With DFT (PBEsol), we obtain for ZnCdTe2 (Fdd2) an atomic volume of 30.9 Å3/atom.
With DFT (PBE), we obtain for In2Te3 (Imm2) an atomic volume of 38.1 Å3/atom. Measurements on In2Te3 (F-43m) find a volume of 35.18 Å³/atom (diffraction).
Calculations on rock salt CaS with PET-MAD-S 1.6+D3(BJ) (machine-learned potential) yield an atomic volume of 22.8 Å3/atom. As measured, it has a volume of 23.03 Å³/atom (diffraction).
With r2SCAN meta-GGA, we obtain for InN an atomic volume of 15.6 Å3/atom. When it is measured, the volume is 15.39 Å³/atom (diffraction).
With MACE-MPA-0 (machine-learned potential), we obtain for Rb3OBr (Pm-3m) an atomic volume of 34.3 Å3/atom.
Calculations on BiPd (P63/mmc, #194) with PET-MAD-S 1.6 (machine-learned potential) yield an atomic volume of 22.6 Å3/atom. In experiments on BiPd (P63/mmc), the volume is 22.04 Å³/atom (diffraction).
Calculations on PbZnSSe (P3m1) with DFT-LDA (remark: doubtful: the cell's symmetry or starting geometry may have kept it from a lower structure) yield an atomic volume of 21.5 Å3/atom.
With AM05, we obtain for Zr3Al (P63/mmc) an atomic volume of 20.5 Å3/atom. When Zr3Al (Pm-3m) is measured, the volume is 21.18 Å³/atom (diffraction).